Computed values

Within PBEsol+D3(BJ), an isolated sheet of SnS₂ (ε_biax = +4.5% in plane) is found to have a minimum optical phonon frequency ω_min at the Γ point (imaginary modes negative) of 192.9 cm⁻¹.
HfZr2TiO8 [P-4m2] was studied in DFT-PBE (remark: doubtful: it includes the strain energy of another functional's geometry), where its formation energy equals -3.28 eV per atom.
Within WC, LiMg₂Tl [#225] is found to have an electronic DOS in a window of about ±0.2 eV centered on the Fermi energy of 0.304 states/eV per atom and an average Fermi velocity of 7.412 10⁵ m/s.
Within DFT (LDA), SbFeO₃ [#160] (uniaxial ε_[11̄00] = +4.5%, ε⊥ = 0) is found to have an electronic DOS in a window of about ±0.2 eV centered on the Fermi energy of 0.699 states/eV per atom, a spin polarization near EF of -67.13 %, a maximum atom-resolved spin moment of 2.244 μB, a strain energy of 14.71 meV atom⁻¹ and a uniaxial normal stress (compression negative) of 9.039 GPa.
Cd₄SSe₂Te [#6] (under biaxial strain of +1.5% in the (010) plane) was studied in DFT-PBEsol, where its lattice constant a equals 7.161 angstrom, its length of lattice vector b equals 4.261 angstrom, its cell length c equals 7.606 angstrom, its density equals 5.490 g cm⁻³, its mean nearest-neighbour distance equals 2.614 angstrom and its shortest Te–neighbor distance in the first coordination shell equals 2.777 angstrom.
hexagonal close-packed Pt was studied in EAM (force field), where its G_Hill equals 60.54 GPa, its isotropic Young's modulus in the Voigt–Reuss–Hill (VRH) scheme equals 168.9 GPa, its elastic tensor component C11 equals 390.1 GPa, its elastic tensor component C12 equals 248.2 GPa, its elastic tensor component C13 equals 200.6 GPa and its elastic tensor component C33 equals 352.2 GPa. In experiments on Pt (Fm-3m), the shear modulus is 63.7 GPa (single crystal, 300 K, inelastic X-ray scattering). In experiments on Pt (fcc, Fm-3m), the Young's modulus is 168 GPa.
KNbO₃ [#99] (+2.4% [100] uniaxial strain) was studied in DFT-PBE, where its strain energy equals 6.340 meV atom⁻¹ and its uniaxial normal stress (compression negative) equals 6.337 GPa.
Within SevenNet-0 (machine-learned potential), Al3BSb4 [P-43m] is found to have a volume of 26.7 A^3/atom.
Ir₁₁Ni [#187] (under an applied pressure of 2 GPa) was studied in optB88-vdW, where its electronic DOS in a window of about ±0.4 eV centered on the Fermi energy equals 1.296 states/eV per atom.
Within DFT-PBEsol, Ni2AlSb [P4mm] (+1.5% biaxial strain in the (100) plane) is found to have an electronic DOS in a window of about ±0.2 eV centered on the Fermi energy of 0.417 states/eV per atom and an average Fermi velocity of 4.792 10⁵ m/s.
Within AM05, CaAu₂In [#225] is found to have a minimum optical phonon frequency ω_min at the Γ point (imaginary modes negative) of 57.64 cm⁻¹.
cubic BaPbO₃ was studied in DFT-PBEsol, where its density equals 8.316 g cm⁻³, its mean nearest-neighbour distance equals 2.317 angstrom, its lattice constant a equals 4.280 angstrom and its shortest distance between lead and a neighbouring atom equals 2.140 angstrom. Experimentally, it has a density of 8.3 g/cm³ (perovskite) and a = 4.273 Å (cubic perovskite).